Computed values

Compound; Symmetry; System; Theory; Theoretical Eg [eV]; expt.
HfSn2SSe5; Cm, No. 8; 2D sheet, 2L; r²SCAN+D3(BJ); 0.72; -
brucite-type H2NiO2; -; -; rev-vdW-DF2; 0.92; optical gap 3.7 eV (approximate, p-type, discharged electrode material, optical absorption)
α-quartz GeO2(0001) surface; P3121, No. 152; film thickness 5.6 Å; HSE06@PBE; 3.98; bulk GeO2 (hexagonal, quartz type, P3121): band gap 6.6 eV
KLi3PbO4; P-1, No. 2; -; DFT (LDA); 1.63; -
NiSi; Pmmn; (100) surface, 9.0 Å film; DFT (PBE); 0.00; bulk NiSi (Pnma): band gap 0 eV (metallic, no gap)
SnSiO4; P21/c, No. 14; -; PBEsol+D3; 1.85; -
alpha-GeSe; Pnma; sheet, 4 layers; DFT (LDA); 0.85; GeSe (Pnma): band gap 1.26 eV (nanostructure, 4 layers, diffuse reflectance)
tetragonal HfO2(100) surface; -; film thickness 3.6 Å; DFT (PBE); 3.99; bulk HfO2 (phase not stated): band gap 5.9 eV
Li6SbAs; Amm2, No. 38; -; PBE0; 1.73; -
AgAl(11-20) surface; R-3m, No. 166; film thickness 13.3 Å; DFT (PBE); 0.00; -
defect stannite ZnIn2Se4; I-42m; -; rSCAN; 1.31; ZnIn2Se4 (I-42m): band gap 2.0 eV (film, 295 K, optical absorption)
MgZnTeSe; R3m, No. 160; -; optB88-vdW; 0.43; -